Computed values

With DFT-LDA, we obtain for TiV3Co4Si4 [#6] a computed band gap of 0.00 eV.

With DFT (r2SCAN), we obtain for HfZrSn2S8 [C222] a mean distance from Hf to its 6 nearest neighbours of 2.534 Å.

Calculations on the (110) surface of WMoN [Imma] (4.5 Å film) with MACE-MPA-0 (machine-learned potential) yield a surface energy of 2.30 J/m².

In the lab, SnO2 (rutile, P42/mnm) shows an ionisation energy of 8.5 eV. With DFT (PBE), we obtain for a SnO2(100) slab [#87] (10.8 Å film) an ionization potential of 7.22 eV.